Calculated properties

Crystal & Symmetry & Case & experimental value & Method & Volume [Å³ per atom] \\
\hline
orthorhombic lanthanum ferrite & - & - & volume = 12.10 Å³/atom (50 K, diffraction) & r2SCAN & 12.1 \\
Ni6Cd2CN & P4/mmm & - & - & r2SCAN & 11.2 \\
Co₂Si₃ & P6₃cm, hexagonal & without spin polarization & - & r2SCAN & 12.3 \\
Na₂Sm₂Ti₃O₁₀ & I4/mmm, tetragonal & - & - & HSE06 & 12.0 \\
BaMg7Cd16Se16S8 & Pm & - & - & HSEsol & 26.6 \\
ZrTi₂N & C2/m, monoclinic & - & - & r2SCAN & 15.1 \\
Mn₃Al₅ & I4/mmm, tetragonal & - & - & r2SCAN & 14.1 \\
ilmenite-type lithium niobate & R-3, rhombohedral & without spin polarization & LiNbO3 (R-3): volume = 11.26 Å³/atom (diffraction) & r²SCAN+rVV10 & 11.0 \\
Cu6AuGe & P-6m2 & - & - & r²SCAN+rVV10 & 12.6 \\
TiS & P63/mmc & - & volume = 15.18 Å³/atom (diffraction) & r2SCAN & 14.8 \\
Na₃GeSe₃ & P2₁/c, monoclinic & - & - & r²SCAN+rVV10 & 24.9 \\
Nb₃C₂ & Immm, orthorhombic & - & - & r2SCAN & 13.1 \\
AsTeS₂ & P1, triclinic & - & - & vdW-DF3-opt2 & 26.6 \\
ditantalum nitride (Ta₂N) & P4₂/mnm, tetragonal & - & - & r2SCAN & 13.5 \\
La8Sc7SbO24 & P-1 & - & - & HSE06 & 13.6 \\
LaMnSb2 & P4/nmm & - & - & r²SCAN+rVV10 & 26.4 \\
BaLa₂ZnS₅ & I4/mcm, tetragonal & - & volume = 24.20 Å³/atom (diffraction) & r²SCAN+rVV10 & 24.0 \\
K₃Mg₂F₇ & I4/mmm, tetragonal & - & - & r²SCAN+rVV10 & 13.6 \\
dimagnesium carbide (Mg₂C) & Fm-3m, cubic & - & - & r2SCAN & 13.3 \\
K₂Zn₂Mo₃O₁₂ & P2₁/c, monoclinic & - & - & r²SCAN+U & 16.1 \\
La₄Si₃ & I-43d, cubic & - & - & r2SCAN & 29.1 \\
Cu₆Zn₂Ge & P-1, triclinic & - & - & r2SCAN & 12.3 \\
CePd2Al & Pnma & - & - & r2SCAN & 19.5 \\
Fe₃Al₂Si₃ & P-1, triclinic & - & volume = 12.54 Å³/atom (293 K, diffraction) & r²SCAN+rVV10 & 11.9 \\